DFT results

Measurements on Li2PbGeS4 (I-42m) find a band gap of 2.41 eV. We ran DSH on tetragonal Li₂PbGeS₄ in I-42m and found that its theoretical band gap is 3.33 eV.
When orthorhombic CuGaSn in Fmmm is calculated with HSE06 hybrid DFT, the theoretical band gap is 0.00 eV.
We ran HSE06 hybrid DFT on trigonal Ga₃Al₅P₈ in P3m1 and found that its theoretical band gap is 2.32 eV.
When V2SiMoC4 in P3m1 (-1.5% biaxial strain in the (0001) plane) is calculated with DFT-LDA, the theoretical band gap is 0.00 eV.
When trigonal IrNiCu in P3m1 (with the lattice vectors of CoNiCu) is calculated with r2SCAN meta-GGA, the theoretical band gap is 0.00 eV.
When monoclinic Sc₃AlN₄ in C2/m (-0.75% biaxial strain parallel to (001)) is calculated with B3LYP, the theoretical band gap is 1.77 eV.
When unstrained SiO2 (hexagonal, P3121) is measured, the band gap is 8.9 eV (direct). We ran HSE06 hybrid DFT on monoclinic SiO₂ (silicon(IV) oxide) in P2₁/c (-1.5% biaxial strain parallel to (100)) and found that its theoretical band gap is 7.49 eV.
When orthorhombic BaCaZnBiAs in Cmc2₁ is calculated with HSE06 hybrid DFT, the theoretical band gap is 0.55 eV.
We ran HSE06 hybrid DFT on orthorhombic InGa₃SbAs₃ in Amm2 (pressure: 0.5 GPa) and found that its theoretical band gap is 0.72 eV.
We ran HSE06 hybrid DFT on cubic RuNi₃Si₈ in Pm-3m (+0.8% biaxial strain parallel to (001)) and found that its theoretical band gap is 0.00 eV.
We ran r2SCAN meta-GGA on tetragonal InRh₂NiC in P4/mmm (with the lattice vectors of MgRh₂NiC) and found that its theoretical band gap is 0.00 eV.
When orthorhombic BeZn₄SeTe₄ in Imm2 (+1% biaxial strain parallel to (100)) is calculated with HSEsol, the theoretical band gap is 2.16 eV.